{"compound": "LiInTe2", "space_group": "P3m1", "system": "+1.5% biaxial strain in the (0001) plane", "method": "PET-MAD-S 1.6 (machine-learned potential)", "volume [Å3/atom]": 33.5}
{"compound": "Cd3MgSe3Te", "space_group": "P3m1, #156", "method": "DFT (PBEsol)", "enthalpy of formation [eV per atom]": -0.63}
{"compound": "SnGe2SiO8", "space_group": "Imm2, #44", "system": "under biaxial strain of -1.5% in the (100) plane", "method": "MACE-MPA-0 (machine-learned potential)", "strain-induced change in total energy [meV atom⁻¹]": 7.790, "direction-averaged in-plane stress σip (positive for tension) [GPa]": -8.599}
{"compound": "ilmenite-type manganese metastannate", "system": "under biaxial strain of +3% in the (0001) plane", "experimental value": "unstrained MnSnO3 (R-3): volume 12.02 Å³/atom (diffraction)", "method": "DFT (PBEsol)", "volume [Å3/atom]": 12.3}